At the r²SCAN level, the (10-11) facet of AlB2-type ZrB<sub>2</sub> shows an O adsorption energy (r2SCAN) of -2.539 eV.
According to r²SCAN, the (2 1 2) facet of Ti<sub>2</sub>CoRh (P4/mmm) has a specific surface energy of 2.34 J m-2.
At the optB86b-vdW level, Ca<sub>8</sub>SnN<sub>2</sub> (Immm) shows an energy barrier for interlayer sliding of 9.91 meV/Å² and an interlayer slip barrier (harder-to-shear interface if there are two) of 9.91 meV/Å².
According to r²SCAN+rVV10, the (23-50) facet of InMo<sub>3</sub>Te<sub>3</sub> (P6<sub>3</sub>/m) has a specific surface energy of 0.30 J m-2.
According to HSE, BaSrPrNbO<sub>6</sub> (P-1) (remark: 4f moments left out) has a net magnetization of 0.00 μB/atom.
According to the study of a defect (r²SCAN+rVV10, against HSE06's band edges), interstitial Co in MgCdGe2As4 (I-4) has a defect formation energy at mid-gap under the most favorable growth conditions of 2.78 eV and a formation energy of the interstitial with the Fermi level at midgap, referenced to the pure element of 1.76 eV.
According to HSE, Ba<sub>5</sub>Sb<sub>2</sub>O<sub>2</sub> (P4/mmm) has a computed energy band gap of 0.89 eV.
At the r²SCAN+rVV10 level, CrNbTe<sub>5</sub> (P2<sub>1</sub>/m) shows an atomic volume of 27.5 A^3/atom.
According to r²SCAN+rVV10, Li<sub>2</sub>ZnSiTe<sub>4</sub> (I-42m) has a bulk modulus B<sub>0</sub> of 34 GPa.
At the r²SCAN+rVV10 level, Ba2ZnSe3 (Pnma) shows a computed minimum direct energy gap of 2.12 eV.
At the r²SCAN+rVV10 level, Na<sub>2</sub>Pb<sub>2</sub>S<sub>3</sub> (P-3m1) shows a net magnetization of 0.00 μB/atom.
At the r²SCAN+rVV10 level, the (3 1 1) facet of Ti<sub>4</sub>Cd<sub>2</sub>N (Fd-3m) shows a specific surface energy of 1.62 J m-2.
At the RPBE level, the (2 0 1) facet of Tm<sub>3</sub>S<sub>4</sub> (Cmmm) shows a N adsorption energy (RPBE) of 0.62 eV.
According to r²SCAN, Fe2CoAl (P4/nmm) has a density of 6.99 g cm⁻³, a formation energy with respect to competing phases of 32 meV per atom, a cohesive energy of 4.67 eV atom⁻¹ and a density of states at the Fermi energy of 0.44 per eV per atom.
According to the study of doping limits (r²SCAN+rVV10, against HSE06's band edges), Al2GeTe (I-42d) has a depth of the n-type pinning level below the bottom of the conduction band of 0.26 eV, a lowest Fermi level attainable by p-type doping, referenced to the VBM of 0.22 eV and a lesser of the p-type doping limit above E<sub>V</sub> and the n-type doping limit below E<sub>C</sub> of 0.22 eV.
According to r²SCAN, Mg<sub>7</sub>OsBe<sub>8</sub>Si<sub>16</sub>P<sub>32</sub> (P1) has a net magnetization of 0.00 μB/atom.
At the r²SCAN+rVV10 level, the (2 1 1) facet of RbSbF<sub>5</sub> (P1) shows a specific surface energy of 0.29 J m-2.
According to r²SCAN+rVV10, BaYCuTe<sub>3</sub> (Cmcm) has a density of 6.03 g cm⁻³, a formation energy with respect to competing phases of -35 meV per atom and a cohesive energy of 4.52 eV atom⁻¹.
According to r²SCAN, the (0001) facet of Sc<sub>8</sub>N<sub>5</sub> (R-3m) has a workfunction of 4.30 eV.
At the r²SCAN+rVV10 level, GaNaTe2(110) surface (I4/mcm) (remark: may be polar) shows a specific surface energy of 0.71 J m-2.
At the r²SCANh level, PbBi<sub>4</sub>Si<sub>5</sub>O<sub>18</sub> (Pm) shows a computed minimum direct energy gap of 3.30 eV, a computed energy gap including spin-orbit interaction of 3.20 eV, a density of 6.04 g cm⁻³ and a formation energy with respect to competing phases of 52 meV per atom.
At the HSE06+D3 level, Pb<sub>16</sub>O<sub>15</sub>S (Cm) shows a computed energy band gap of 2.46 eV.
According to r²SCAN, Ba<sub>2</sub>YFe<sub>3</sub>O<sub>8</sub> (P4/mmm) has an atomic volume of 12.9 A^3/atom.
At the r²SCAN+rVV10 level, TlTb<sub>5</sub>Te<sub>4</sub> (I4/m) shows a formation enthalpy of -1.42 eV atom⁻¹.
According to r²SCAN, Na2Pt3Ga5 (Ibam) has a bulk modulus B<sub>0</sub> of 89 GPa.
According to r²SCAN, the (1 1 0) facet of Ag<sub>3</sub>Ge<sub>5</sub>P<sub>6</sub> (I-43m) has a specific surface energy of 0.96 J m-2.
At the r²SCAN+rVV10 level, BaLaAgSe<sub>3</sub> (Cmcm) shows an atomic volume of 28.6 A^3/atom.
According to r²SCAN, K2GeAs2 (Ibam) has a net magnetization of 0.00 μB/atom.
In experiments on ZrSiO4 (I41/amd), the volume is 10.91 Å³/atom (diffraction). At the r²SCAN level, ZrSiO<sub>4</sub> (F-43m) shows an atomic volume of 23.3 A^3/atom.
At the r²SCAN+rVV10 level, CdZn<sub>4</sub>S<sub>5</sub> (P3m1) shows a shear modulus of 29 GPa and an elastic modulus (E) of 77 GPa.
At the r²SCAN level, the (0001) facet of Zr<sub>6</sub>ON (R-3) shows a workfunction of 4.09 eV.
At the rev-vdW-DF2 level, the (001) surface of Nb5S2 (I4/mmm) shows a specific surface energy of 0.36 J m-2.